Computed values

N12-SX predicts that Zr2GeAs3 in P-4m2 has a density of states within about 0.2 eV of the Fermi level of 0.230 states/eV per atom. rev-vdW-DF2 gives Nb3Te2 in I4/mmm ([110] axis strained uniaxially by +0.75%) a density of states within about 0.2 eV of the Fermi level of 0.509 states/eV per atom, an energy relative to the unstrained cell of 0.695 meV/atom and a uniaxial stress, positive in tension of 1.432 GPa. DFT-PBEsol predicts that NbPtIn in P-62m has a density of states within about 0.2 eV of the Fermi level of 0.814 states/eV per atom. DFT-HSE06 gives Cu2Ag6In in Immm a density of states within about 0.2 eV of the Fermi level of 0.234 states/eV per atom. DFT (LDA) predicts that NiCo6Ge in P-6m2 has a density of states within about 0.2 eV of the Fermi level of 1.236 states/eV per atom, a spin polarisation near the Fermi level of -61.00 %, a shear modulus (Hill average) of 95.91 GPa, a Young's modulus (Hill average) of 255.4 GPa, an elastic constant C11 of 387.7 GPa and an elastic constant C12 of 212.0 GPa. vdW-DF3-opt2 gives Hf4CdC2As in P-6m2 a density of states within about 0.2 eV of the Fermi level of 0.516 states/eV per atom. DFT-r2SCAN predicts that La2P in I4/mmm (ε_biax = -1.5% in the (001) plane) has a density of states within about 0.2 eV of the Fermi level of 1.165 states/eV per atom, an energy relative to the unstrained cell of 5.063 meV/atom and a mean in-plane stress, positive in tension of -1.973 GPa. MGGAC gives Y4FeRuCo2 in Pm (ε_biax = +1.5% in the (010) plane) a density of states within about 0.2 eV of the Fermi level of 0.858 states/eV per atom, a spin polarisation near the Fermi level of -35.40 % and a largest spin moment on one atom of 2.362 μB. DFT (LDA) gives PdCuSn in P4/nmm a density of states within about 0.2 eV of the Fermi level of 0.418 states/eV per atom. DFT-PBEsol gives Pb2BiTaO6 in P4/mmm a density of states within about 0.2 eV of the Fermi level of 0.196 states/eV per atom. Experiment gives CoFe0.5Al0.5 (Pm-3m) an ordered moment of 2.68 μB (film, 10 nm, for Fe, 300 K, XMCD sum rules). DFT-r2SCAN gives Co2FeAl in Fm-3m (+0.8% biaxial strain in the (110) plane) a density of states within about 0.2 eV of the Fermi level of 0.309 states/eV per atom, a mean Fermi velocity of 5.626 10⁵ m/s, a spin polarisation near the Fermi level of 20.51 %, a largest spin moment on one atom of 2.957 μB, an orbital moment of the most magnetic element of 0.037 μB and an energy relative to the unstrained cell of 2.018 meV/atom. DFT-PBEsol gives Hf3Rh2PdAl3 in P-62m a density of states within about 0.2 eV of the Fermi level of 0.467 states/eV per atom.